DFT results

[DFT (PBEsol)] Ca6Sn2O in No. 164, neutral Sn-on-Ca antisite defect, 27-atom supercell, elemental reference states: defect formation energy = 0.36 eV
[PBEsol+DMFT] Sc3RhGaAl2Sn2, (010) film, ~12 Å slab cut parallel to the {10-10} planes of the hexagonal parent structure: maximum PM-phase persistent d-shell moment = 0.030 Bohr magnetons, largest unscreened (instantaneous) d-shell local moment = 1.157 Bohr magnetons, m*/m_band = 1.005
[DFT (PBEsol)] Nb4SnC2S in No. 187, neutral Sn-site vacancy, supercell of 32 atoms: electronic density of states near the Fermi level (within about 0.4 eV) = 0.457 states/eV per atom
[hybrid DFT (HSE06)] rutile hafnium dioxide: calculated E_g = 5.65 eV; vs experimental value: HfO2 (phase not stated): band gap = 5.6 eV (approximate, gate dielectric)
[hybrid DFT (HSE06)] AgCu2PS4 in No. 31: lattice parameter a = 7.696 Å, length of lattice vector b = 6.323 Å, lattice parameter c = 6.213 Å; vs experimental value: a = 7.632, b = 6.292, c = 6.176 Å (single crystal, 293 K, single-crystal X-ray diffraction, on the paper's own axes)
[DFT (PBEsol)] Mg4Zn4S5Te3 in No. 156, S-site Br (site 3 of 5), site fraction 1/15: substitution energy = 1.03 eV
[r2SCAN+D3(BJ)-ATM] cesium tetrafluoroantimonate(100) in No. 5, 15.1 Å thick film: VBM depth below vacuum = 7.03 eV
[optB86b-vdW] potassium hexafluoroosmate(V) in No. 148, (11-20) face, 11.3 Å thick film: net magnetization = 0.38 Bohr magnetons per atom
[hybrid DFT (HSE06)] Au4Ag2Cd2Sn in No. 12 (remark: doubtful: the cell and its end members may not have kept one structure): Au4Ag2Cd3–Au4Ag2Sn3 mixing energy (C2/m endmembers as reference) = 10.80 meV atom⁻¹
[DFT (r2SCAN)] Mg3RuPd2Sn3 in P-62m: lattice parameter a = 7.569 Å, lattice parameter c = 3.366 Å, density = 7.388 g/cm3, average distance from each atom to its closest neighbor = 2.777 Å, smallest interatomic separation = 2.706 Å
[hybrid DFT (HSE06)] rubidium monouranate(100) in No. 139, 8.7 Å thick film: calculated smallest direct gap = 3.394 eV
[HSE12s] RuPtNi2Si8 in No. 2: electronic density of states near the Fermi level (within about 0.4 eV) = 0.188 states/eV per atom
[r2SCAN+rVV10] NaLi2CrO4 in I-42m, neutral Cr vacancy, 32-atom cell, from the pure elements: defect formation energy = 11.87 eV
[DFT (r2SCAN)] AlGa3Ge2O10 in Cm: electron effective mass m* = 0.31 m_e
[vdW-DF] Sc4HfPd5 in No. 123 (remark: doubtful: it includes the strain energy of another functional's geometry): formation enthalpy = -0.86 eV/atom
[DFT (PBEsol)] Fe2Co3Pt5 in P4/mmm, (110) surface, 5.7 Å film: surface formation energy = 2.58 J/m^2
[DFT (r2SCAN)] Sr2Ag4BiSb3 in C222, As substituting for Sb (4-fold site), 1 in 9: substitution energy = 0.10 eV
[PET-OMat-S (machine-learned potential)] HfZr5N6 in No. 189: volume = 13.2 A^3/atom
[DFT (PBEsol)] Ta2AlO6 in No. 136: formation enthalpy = -2.86 eV/atom
[hybrid DFT (HSE06)] TiNb2Mo3 in P4/mmm, (101) surface, 12.0 Å film (remark: doubtful: it includes the strain energy of another functional's geometry): surface formation energy = 2.85 J/m^2
[DFT (r2SCAN)] CuMnBiSe3(010) in No. 11, 5.9 Å thick film (remark: not the ground state): VBM depth below vacuum = 4.52 eV
[r2SCAN+rVV10] Sr2ZrSnO6 in P21/c, In substituting for Sn, 1 in 4: total spin magnetic moment of the cell = 1 Bohr magnetons, maximum site-projected spin moment = 0.134 Bohr magnetons
[mTASK] Ba4Mg5La in No. 123, neutral Ba-site vacancy (8-fold site), supercell of 40 atoms: electronic density of states near the Fermi level (within about 0.4 eV) = 0.856 states/eV per atom
[OFR2] ordered TaW0.5Mo0.5 in No. 216, Mo-site Nb, site fraction 1/8 (remark: doubtful: it includes the strain energy of another functional's geometry): substitution energy = 0.19 eV
[DFT (LDA)] Zr2NbAg(110) in No. 123, 7.2 Å thick film (remark: doubtful: it includes the strain energy of another functional's geometry): surface formation energy = 2.05 J/m^2
[r2SCAN+D3(BJ)-ATM] Pd2CuAl(100) in No. 139, 8.0 Å thick film: surface formation energy = 1.97 J/m^2
[rev-vdW-DF2] V2Mo2S4Te3Se in No. 6: formation enthalpy = -0.68 eV/atom
[DFT (r2SCAN)] IrCo2Cu2Al5 in No. 12, Al-site Ga (next to 3 Al, 3 Co, 3 Cu and 2 Ir), site fraction 1/15: lattice parameter a = 11.95 Å, length of lattice vector b = 3.981 Å, lattice parameter c = 6.650 Å, mean dopant-site bond length (CN = 11) = 2.657 Å, per-atom volume change ΔV/V_0 = 0.073 %
[hybrid DFT (HSE06)] BaMg2Te3 in No. 71: lattice parameter a = 4.506 Å, length of lattice vector b = 5.962 Å, lattice parameter c = 14.78 Å, density = 4.758 g/cm3, average distance from each atom to its closest neighbor = 2.955 Å, average distance from Te to its 2 nearest neighbors = 2.824 Å
[PBEsol+D3(BJ)] LaBiO2Te in No. 107, Bi-site Pb, site fraction 1/5 (remark: doubtful: the moment doesn't fit the electron count, so bands are partly filled on this k-mesh): total spin magnetic moment of the cell = 0.709 Bohr magnetons, maximum site-projected spin moment = 0.073 Bohr magnetons
[hybrid DFT (HSE06)] ScZr2Al3 in No. 74: calculated E_g = 0.00 eV
[PET-OMat-S (machine-learned potential)] Ta4Pd in No. 69: frequency of the lowest Γ-point optical mode (negative values denote imaginary frequencies) = 42.98 cm^-1